compound  symmetry  system  experiment  functional  remark  result
SnGeSi4  No. 44  -  -  HSE03  -  computed band gap E_g 0.7 eV
Hf2Sn2S3Se5  -  sheet  -  PBEsol  -  CBM depth below vacuum 5.2 eV
SnGe7S2Se6  Pm  +1.6% biaxial strain in the (001) plane, other dimensions held  -  PBE0@PBE  -  computed band gap E_g 1.9 eV
Hf2ZrTiO8  I-42m  -  -  PBE  -  computed band gap E_g 3.3 eV
6R-tantalum disulphide  -  R3m (form 2) before relaxation  TaS2 (phase not stated): formation enthalpy -354 kJ/mol (298.15 K)  optB88-vdW  doubtful: it includes the strain energy of another functional's geometry  heat of formation -1.3 eV atom⁻¹
RuNi2Cu  No. 187  -  -  PET-OMat-S (machine-learned potential)  -  average volume per atom 12 Å^3/atom
Mn3Al  No. 139  -  -  PBE  -  magnetization M 0.4 μB/atom
AlSb  -  sheet  -  HSE06@PBE  -  CBM depth below vacuum 4.1 eV
CuPt-ordered GaP0.5As0.5  -  -  -  PET-OMat-S+D3(BJ) (machine-learned potential)  -  average volume per atom 22 Å^3/atom
Sr2HfFeO6  No. 225  -  -  r2SCAN  -  cell parameter a 7.843 angstrom; theoretical density 6.960 g/cm³; avg. NN distance r_NN 2.075 angstrom; smallest first-neighbour distance of iron 1.879 angstrom; maximum distance from Fe to its first-shell neighbors 1.879 angstrom
MnZn3  No. 221  -  -  MACE-MPA-0 (machine-learned potential)  not the ground state  lowest optical phonon frequency at Γ (imaginary shown as negative) 126.4 cm-1
VSnO4  No. 65  at 3 GPa  -  r²SCAN+rVV10  -  largest on-site spin moment 1.019 μ_B
CSiO4  No. 109  -  -  PBEsol  -  bulk modulus B 152 GPa
ordered CdS0.875Se0.125  No. 156  +4.5% [1-100] uniaxial strain  -  LDA  -  ΔE vs. the undeformed cell 8.121 meV atom⁻¹; σ_uniaxial (tensile > 0) 2.452 GPa
ordered Mg0.5Cd0.5S  No. 166  -1.6% [11-20] uniaxial strain  -  PBE  -  mean transverse strain ε_trans 0.425 %
Fe3TlTe3  No. 176  -  volume 22.84 Å³/atom (diffraction)  PBEsol  -  average volume per atom 22 Å^3/atom
W2SeTe3  P-6m2  P3m1 order with 0% unlike pairs  -  HSE06  doubtful: it includes the strain energy of another functional's geometry  relative energy taking the P3m1 atomic ordering with 7% unlike-species pairs as zero 2.429 meV atom⁻¹
CGeSi4  Imm2  -  -  GFN1-xTB (tight binding)  -  lowest optical phonon frequency at Γ (imaginary shown as negative) 104.8 cm-1
W2Mo2Se5Te3  P3m1  -1% uniaxial strain along [11-20]  -  rev-vdW-DF2  -  mean transverse strain ε_trans 0.185 %
δ-AuSn  No. 194  -2% [11-20] uniaxial strain  unstrained AuSn (P63/mmc): volume 22.35 Å³/atom (diffraction)  PBEsol  -  average volume per atom 22 Å^3/atom
ordered InSe0.5S0.5  -  sheet, in-plane ε_xx = ε_yy = +2%  -  HSE03  doubtful  ionisation energy 6.5 eV
Ti2TaW3  No. 156  (0001) in-plane biaxial strain of -0.8%  -  PET-OMat-S (machine-learned potential)  -  average volume per atom 16 Å^3/atom
SnHf3Ge4  No. 156  -  -  PET-MAD-S 1.6 (machine-learned potential)  -  heat of formation 0.1 eV atom⁻¹
In2Ga2Al3P7  I-4m2  -  -  PBE0  -  computed band gap E_g 2.9 eV